Simulation summary

tetragonal Y₄NS₃ in I4/mmm / r²SCAN / mass density 4.91 g/cm3 / E_compound − E_competing phases 99 meV per atom / cohesion energy 5.86 eV/atom / D(EF) 0.34 per eV per atom
rock-salt VH in Fm-3m, (211) surface / r²SCAN / electron work function 3.91 eV
monoclinic Al₂LiTe₃I in Cm / r2SCAN+rVV10 / average volume per atom 32.3 A^3/atom
Cu2ZnO4 in I41/amd / r2SCAN+U+rVV10 / computed minimum direct band gap 0.98 eV
orthorhombic AlZnAu(101) slab in Fddd / the study of adsorption in HSE06+D4 (starting from r2SCAN's structures) / HSE06-D4 adsorption energy of COOH -1.35 eV
monoclinic W₂VAlO₈ in P2/c / r2SCANh / computed energy band gap 1.50 eV
monoclinic NbSmSr₂O₆ in P2₁/c / HSE (remark: 4f levels left out) / computed energy band gap 4.85 eV
tetragonal In₃ScS₆ in I4₁/amd / DD-RSH-CAM with spin-orbit coupling / computed Eg^dir − Eg (DD-RSH-CAM) 0.08 eV
triclinic V₇Sr₁₆SiO₃₂ in P1̄ / r2SCAN+U / mass density 5.21 g/cm3 / E_compound − E_competing phases 25 meV per atom
orthorhombic PtTi₂N in Cmcm / r²SCAN / resistivity–mean free path product 14.9 10⁻¹⁶ Ω m² / best-axis ρλ product 12.0 10⁻¹⁶ Ω m² / resistivity times electron mean free path along the axis where the product is largest 27.7 10⁻¹⁶ Ω m² / spin polarization P of the electric current (P < 0 for minority spin) 0.00 %
ScAgSn in Ima2 / r2SCAN+rVV10 / average volume per atom 21.0 A^3/atom; vs lab value: volume 20.96 Å³/atom (293 K, diffraction)
In in Fm-3m / r2SCAN+rVV10 / computed energy band gap 0.00 eV; vs lab value: In (I4/mmm): band gap 0 eV (a metal, no gap)